DFT results

| Formula | Space group | Case | Theory | Remark | Result | measured |
|---|---|---|---|---|---|---|
| Na2ZnSiSe4 | I-4 | at 6 GPa | HSE06 | - | conduction-band effective mass 0.22 m₀ | - |
| PtCu2 | P-3m1 | - | mBEEF | - | DOS within ~0.2 eV of E_F 0.331 states/eV per atom; Fermi-surface average of v_F 8.712 10⁵ m/s | - |
| Ti4CuAl5 | P4/mmm | - | MACE-MPA-0 (machine-learned potential) | without LO-TO splitting | highest optical phonon frequency at Γ 285 cm-1 | - |
| Ga3Al4P6As | R3m | +1.2% (0001) biaxial strain | r2SCAN-L | - | theoretical direct band gap 1.667 eV | - |
| rhombohedral perovskite LaCuO3 | - | (0001) in-plane biaxial strain of +1%, no out-of-plane cell relaxation | r2SCAN | - | DOS within ~0.2 eV of E_F 0.265 states/eV per atom; energy relative to the unstrained structure 2.408 meV per atom; average of the two in-plane principal stresses (tension taken as positive) 3.723 GPa | - |
| PtZrSnSe6 | P312 | keeping the HfZrSnSe6 lattice | HSE06 | - | theoretical direct band gap 1.461 eV | - |
| Pd4AuCuSn2 | Pmmm | -1.5% (001) biaxial strain | PET-OMat-S (machine-learned potential) | - | atomic volume 16.5 Å³/atom | - |
| CoPtAgAl3 | I4/mmm | - | r2SCAN | - | magnetic moment per atom 0.21 μB per atom | - |
| Ti5Ru3Ga2 | P3m1 | - | r2SCAN | - | DOS within ~0.2 eV of E_F 0.801 states/eV per atom | - |
| MgCu4Sn | F-43m | [001] axis strained uniaxially by -0.75% | r2SCAN | - | atomic volume 14.2 Å³/atom | - |
| CoPt | P4/mmm | on the lattice of RuPt | SCAN+rVV10 | - | magnetic moment per atom 1.21 μB per atom | unstrained CoPt (P4/mmm): net moment 1.2 μB/atom |
| ordered CdSe0.8Te0.2 | R3m | - | vdW-DF3-opt1 | - | atomic volume 29.7 Å³/atom | - |
| MoTaSnS6 | Cm | - | LDA | - | DOS within ~0.2 eV of E_F 0.373 states/eV per atom | - |
| LaSb | P4/mmm | - | r2SCAN | - | DOS within ~0.2 eV of E_F 0.507 states/eV per atom; Fermi-surface average of v_F 3.681 10⁵ m/s | - |
| ordered HfZr0.25Ti0.75O | Cm | - | PBEsol | - | DOS within ~0.4 eV of E_F 0.378 states/eV per atom | - |
| MgVF6 | C2/m | +2% (100) biaxial strain | HISS | - | magnetic moment per atom 0.12 μB per atom | - |